Calculated properties

Q: What does r2SCAN meta-GGA give for Zr2HfCo6Si6 (C2/m)?
A: The shortest distance from Zr to its first shell of neighbours is 2.870 Å and the longest distance from Zr to its first shell of neighbours is 3.037 Å.

Q: What does r2SCAN+rVV10 give for B2 FeCo (at 4.5 GPa)?
A: The volume is 11.1 Å³ per atom.
Measurements on FeCo (Pm-3m) at ambient pressure find a volume of 11.66 Å³/atom (diffraction).

Q: What does r2SCAN meta-GGA give for ZrHf2CN (R3m) (-1.5% biaxial strain in the (0001) plane)?
A: The strain normal to the (0001) plane is 0.779 %.

Q: What does GW (G0W0 from PBE) give for TiCaO3 (Pm-3m) (on the lattice of SrTiO3)?
A: The calculated band gap is 3.16 eV.
When unstrained TiCaO3 (orthorhombic, Pnma) is measured, the band gap is 3.6 eV.

Task: estimate the SevenNet-l3i5 (machine-learned potential) result for In2Ca2O5 (Ima2).
Answer: volume 14.7 Å³ per atom

Q: What does GGA-PBEsol give for NbGeSb (P4/nmm) (+1.5% uniaxial strain along [110])?
A: The lattice constant a is 3.724 Å, the lattice constant c is 8.161 Å, the density is 8.429 g/cm³, the mean distance to the nearest neighbour is 2.734 Å, the shortest distance from Ge to its first shell of neighbours is 2.613 Å and the longest distance from Ge to its first shell of neighbours is 2.736 Å.

Q: What does GGA-PBEsol give for SnZnO2 (P4mm) (remark: doubtful: it includes the strain energy of another functional's geometry)?
A: The energy of formation is -1.19 eV per atom.

Q: What does GGA-PBE give for ZnCd2Te3 (I-4m2) (at 3 GPa)?
A: The calculated band gap is 1.06 eV.

Task: estimate the PET-MAD-S 1.6 (machine-learned potential) result for NbTaO5 (Pm).
Answer: volume 13.8 Å³ per atom

Task: estimate the GGA-PBE result for AlMn2Sb (P21) (+0.8% biaxial strain in the (100) plane).
Answer: net moment 1.06 μB per atom

Q: What does PET-MAD-S 1.6 (machine-learned potential) give for akimotoite (MgSiO3)?
A: The elastic constant C44 is 106.6 GPa, the Poisson's ratio (Hill average) is 0.228, the longitudinal speed of sound in a polycrystal is 9.982 km/s, the transverse speed of sound in a polycrystal is 5.922 km/s and the elastic Debye temperature is 947.1 K.
Experiment gives MgSiO3 (R-3) a C44 of 106 GPa (ilmenite structure, 298 K), a Poisson's ratio of 0.24 (akimotoite), a longitudinal speed of sound of 10.1 km/s (ilmenite, 298 K, isotropic average from elastic moduli), a transverse speed of sound of 5.89 km/s (ilmenite, 298 K, isotropic average from elastic moduli) and a Debye temperature of 943 K (ilmenite, from elastic constants, from room-temperature mean sound velocity).

Q: What does GGA-PBE give for ScAlN2 (C2/m)?
A: The volume is 10.1 Å³ per atom.

Task: estimate the DFT-LDA result for Ga2AlN3 (P3m1) (+1.2% uniaxial strain along [11-20]).
Answer: mean electron mass 0.24 electron masses

Q: What does GFN1-xTB (tight binding) give for SnGe (P3m1) (+2.4% biaxial strain in the (0001) plane, other dimensions held)?
A: The energy relative to the unstrained cell is 12.17 meV/atom and the mean in-plane stress, positive in tension is 2.613 GPa.

Q: What does HSE06@PBE give for NbCs3O8 (I-42m) (on the lattice of Rb3NbO8)?
A: The calculated smallest direct gap is 5.372 eV.

Task: estimate the HSE03 result for TiZrPb2O6 (P4mm) (-3% uniaxial strain along [001], other dimensions held).
Answer: calculated smallest direct gap 3.836 eV